Sr2HfFeO6 (Fm-3m), +1.6% biaxial strain in the (001) plane, other dimensions held by AM05 => net moment 0.20 μB per atom
wurtzite aluminium antimonide (P6_3mc, #186), from an initial WZ structure by r2SCAN => energy relative to the rocksalt structure -290.6 meV/atom
tetragonal tungstia (P4/nmm, #129) by PET-OMAD-S (machine-learned potential) => volume 13.9 Å³ per atom [expt.: volume 13.83 Å³/atom (diffraction)]
VNbO4 (P-42_1m, #113), FM state by AM05 => net moment 0.33 μB per atom
TiCoIrAl (Pmmm, #47), (010) biaxial strain, ε = -2% by PBE => density of states within about 0.2 eV of the Fermi level 0.656 states/eV per atom, mean Fermi velocity 3.215 10⁵ m/s, mean in-plane stress, positive in tension -7.396 GPa
TaNb2VO10 (Pm, #6), under an applied pressure of 4.5 GPa by PBE => hole mass (harmonic mean over directions) 2.335 m_e
MgZn5O6 (R3, #146), (0001) biaxial strain, ε = +2% by rigid-ion Morse (force field) => energy relative to the unstrained cell 4.393 meV/atom, mean in-plane stress, positive in tension 2.744 GPa
LiZnPSe4 (I-4, #82) by PBEsol => density 4.107 g/cm³, mean distance to the nearest neighbour 2.300 Å, lattice constant a 6.029 Å, lattice constant c 9.324 Å, mean distance from the Se site to its first shell of neighbours 2.224 Å
Pd2GeSi (Pmn2_1, #31), (001) biaxial strain, ε = -0.75% by LDA => density of states within about 0.2 eV of the Fermi level 0.240 states/eV per atom, energy relative to the unstrained cell 1.208 meV/atom, mean in-plane stress, positive in tension -1.671 GPa
HfTi2VO8 (Pm, #6) by PET-OMat-S+D3(BJ) (machine-learned potential) (remark: without LO-TO splitting) => top optical phonon 808 cm⁻¹
In4PAs2Sb (R3m, #160), (0001) biaxial strain, ε = -2.25% by PBE => volume 29.5 Å³ per atom
layered perovskite dipotassium nickel tetrafluoride, applied [100]–[001] shear of +3.38% by MS2 => largest spin moment on one atom 1.718 μB [expt.: unstrained K2NiF4 (K2NiF4 type, I4/mmm): ordered moment 2 μB (for Ni)]
α-dimagnesium silicate, uniaxial strain ε = -4.5% along [100] by PBEsol => lattice constant a 9.734 Å, lattice constant b 6.059 Å, lattice constant c 4.798 Å, density 3.302 g/cm³, mean distance to the nearest neighbour 1.754 Å, shortest distance from Mg to its first shell of neighbours 1.990 Å [expt.: Mg2SiO4 (Pnma): a = 10.193, b = 5.977, c = 4.752 Å (296 K, diffraction, on the paper's own axes); unstrained Mg2SiO4 (forsterite, Pnma): density 3.22 g/cm³ (specific gravity)]
TaNb4C5 (R-3m), +3% biaxial strain in the (0001) plane by PBE => energy relative to the unstrained cell 34.45 meV/atom, mean in-plane stress, positive in tension 15.79 GPa
hexagonal close-packed titanium by r2SCAN => volume 17.3 Å³ per atom [expt.: volume 17.66 Å³/atom (diffraction)]
LiNi3F7 (C2/c, #15) by r2SCAN => largest spin moment on one atom 1.760 μB
TiCo2Al (P4/mmm) by r2SCAN => net moment 0.25 μB per atom [expt.: TiCo2Al (Fm-3m): saturation moment per atom 0.185 μB]
monoclinic barium bismuth oxide (C2/m, #12), uniaxial strain ε = +1% along [010] by PET-OMAD-S (machine-learned potential) => volume 16.5 Å³ per atom [expt.: unstrained BaBiO3 (C2/m): volume 16.42 Å³/atom (diffraction)]
AlAs (aluminium arsenide) (Pa-3, #205) by PET-OMAD-S (machine-learned potential) => shear modulus (Hill average) 38.28 GPa, Young's modulus (Hill average) 96.40 GPa, elastic constant C11 113.7 GPa, elastic constant C12 43.26 GPa, elastic constant C44 40.46 GPa, Poisson's ratio (Hill average) 0.259 [expt.: AlAs (F-43m): shear modulus 44 GPa, Young's modulus 116 GPa; AlAs (zincblende, F-43m): Poisson's ratio 0.3]
Nb2WMoO8 (Cmm2, #35) by PBE => density 7.054 g/cm³, mean distance to the nearest neighbour 2.007 Å, lattice constant a 6.981 Å, lattice constant b 7.000 Å, lattice constant c 5.719 Å, mean distance from the Mo site to its 6 nearest neighbours 2.031 Å
CaGaSiH (P3m1, #156) by PBE (remark: doubtful: the gap is so narrow that the bands may be inverted) => hole mass (harmonic mean over directions) 0.278 m_e
Hf2Zr2CN2 (R3m) by PBE (remark: doubtful: it includes the strain energy of another functional's geometry) => energy of formation -1.25 eV per atom
SiSn (P-3m1, #164) by PBE (remark: doubtful) => density of states within about 0.2 eV of the Fermi level 0.291 states/eV per atom
FeCo7 (P4/mmm, #123) by PET-OMat-S (machine-learned potential) => volume 11.0 Å³ per atom
Ta2Nb2AsP3 (Pmm2, #25), uniaxial strain ε = -2.4% along [100] by r2SCAN+rVV10 (remark: doubtful: the k-mesh, or the interpolation on it, may be too coarse) => density of states within about 0.2 eV of the Fermi level 0.108 states/eV per atom
TiTaW2Mo4 (R-3m) by EAM (force field) => volume 16.2 Å³ per atom
MnTl2V2O8 (P4bm) by r2SCAN => largest spin moment on one atom 2.530 μB
SnSi3CGe3 (Cm, #8) by HSE06@PBE (remark: doubtful: the step to a band edge, which was taken from another method's bands, may not hold here) => calculated band gap 0.44 eV
YBr (yttrium monobromide) (P-3m1, #164), in the YI lattice by LDA+SOC => density of states within about 0.2 eV of the Fermi level 1.574 states/eV per atom, mean Fermi velocity 1.713 10⁵ m/s
W2Mo2Se3Te5 (Pm, #6), (001)-plane biaxial strain: +1.5%, cell clamped out of plane by LDA => density of states within about 0.4 eV of the Fermi level 0.326 states/eV per atom
4H-metallic silver (P6_3/mmc, #194), (0001) biaxial strain, ε = -1.2% by PBEsol => volume 16.4 Å³ per atom [expt.: unstrained Ag (P63/mmc): volume 18.04 Å³/atom (diffraction)]
rutile titanium(IV) oxide (P4_2/mnm, #136), under an applied pressure of 12 GPa by GW (G0W0@PBE) => calculated band gap 3.27 eV [expt.: TiO2 (rutile, P42/mnm) at ambient pressure: band gap 3.05 eV (298 K)]